triclinic Sn2P2O7: calculated and measured properties

### Volume
| source | value | notes |
|---|---|---|
| r2SCAN | 15.71 Å³/atom | calculated |
| measured | 15.19 Å³/atom | 293 K, diffraction |
| measured | 15.01 Å³/atom | 93 K, diffraction |